crystal, symmetry, system, functional, V/N [Å³ per atom], lab value
antiperovskite PbSr3O, -, -, HSE, 28, volume = 27.32 Å³/atom (diffraction)
tetragonal ordered AlP0.8Sb0.2, No. 82, -3% (001) biaxial strain, r²SCAN, 21, -
hexagonal YSH, No. 194, -1% (11-20) biaxial strain, SCAN+rVV10, 15, -
trigonal rubidium zinc indium bromide (RbZnInBr6), No. 149, -, optPBE-vdW, 35, -
monoclinic ordered Si0.5Ge0.125Sn0.375, No. 3, -1.2% strain applied along the [001] axis, r²SCAN, 25, -
tetragonal copper aluminum iodide (CuAlI4), No. 82, -, r2SCAN+D3(BJ), 36, -
monoclinic Ga2Zn intermetallic, No. 12, -, r²SCAN, 17, -
tetragonal Hf2WAu intermetallic, No. 123, -, vdW-DF3-opt2, 19, -
Hf3TiIr4, Imm2, -0.5% biaxial strain in the (100) plane, mBEEF, 16, -
trigonal SnPb5Se3Te3, No. 156, -, PET-MAD-S 1.6 (machine-learned potential), 32, -
orthorhombic Sc2Mn2Al intermetallic, No. 71, -, GGA-PBEsol, 16, -
orthorhombic LiSi2P3, No. 44, -, GGA-PBEsol, 19, -
tetragonal ZnAgAsS4, No. 82, -, r²SCAN, 22, -
tetragonal cobalt gallium selenide (CoGa2Se4), No. 121, -, r²SCAN, 24, -
InAl2P3, I-4m2, +2% uniaxial strain along [001], LDA, 22, -
Al3Zn2Sn, P4/mmm, -, r²SCAN, 17, -